First-principles data

Task: estimate the MS2 result for the (11-20) surface of ordered In0.5Ga0.5Te (R-3m) (6.3 Å film).
Answer: work function 4.39 eV

Task: estimate the PET-OMat-S (machine-learned potential) result for the (110) surface of CdTe (6.9 Å film).
Answer: surface energy per unit area 0.21 J m-2

Measurements on GaSe (P-6m2) find an ionisation energy of 5.4 eV (ultraviolet photoemission in ultrahigh vacuum).
Task: estimate the r2SCAN+D4 result for a freestanding sheet of δ-GaSe (P6_3mc) (4 layers).
Answer: ionisation energy 5.49 eV

Q: What does PBEsol+U give for the (11-20) surface of ordered CuIn0.5Al0.5O2 (P-3m1) (6.1 Å film) (remark: doubtful: it includes the strain energy of another functional's geometry)?
A: The surface energy per unit area is 1.02 J m-2.

Q: What does RPBE give for a substitutional Sn impurity at the Sb site (Sn_Sb) in Al3As2Sb (P3m1) (1 in 4) (remark: doubtful: the moment doesn't fit the electron count, so bands are partly filled on this k-mesh)?
A: The total spin moment per cell is 0.550 μB and the max. atomic spin moment ms is 0.167 μB.

Q: What does DFT-LDA give for Mo?
A: The mean density of states in a window of roughly ±0.4 eV centred on EF is 0.634 states/eV per atom.

In the lab, bulk W0.5Mo0.5Se2 (alloy, P63/mmc) shows a smallest direct gap of 1.56 eV (optical absorption at room temperature).
Q: What does optB88-vdW give for a freestanding sheet of ordered W0.5Mo0.5Se2 (Pmmn) (2 layers)?
A: The computed smallest direct gap is 1.366 eV.

Q: What does SevenNet-l3i5 (machine-learned potential) give for RuGeO4 (Cmmm)?
A: The formation energy from the elements is -1.24 eV per atom.

Q: What does DFT (PBEsol) give for a neutral Co interstitial in Au5CoSn6 (P-3m1) (36-atom cell)?
A: The mean density of states in a window of roughly ±0.4 eV centred on EF is 0.473 states/eV per atom.

Q: What does DFT (PBEsol) give for neutral antisite S on the Ta sublattice (S_Ta) in a sheet of TaS2 (36-atom cell, Ta-rich)?
A: The formation energy is 5.88 eV.

Q: What does DFT-LDA give for Na3BSe2S (Cc)?
A: The formation energy from the elements is -0.86 eV per atom.

Task: estimate the r2SCAN+rVV10 result for a sheet of SnBiSbTe4 (R3m) (2 layers) (remark: doubtful).
Answer: electron affinity 4.38 eV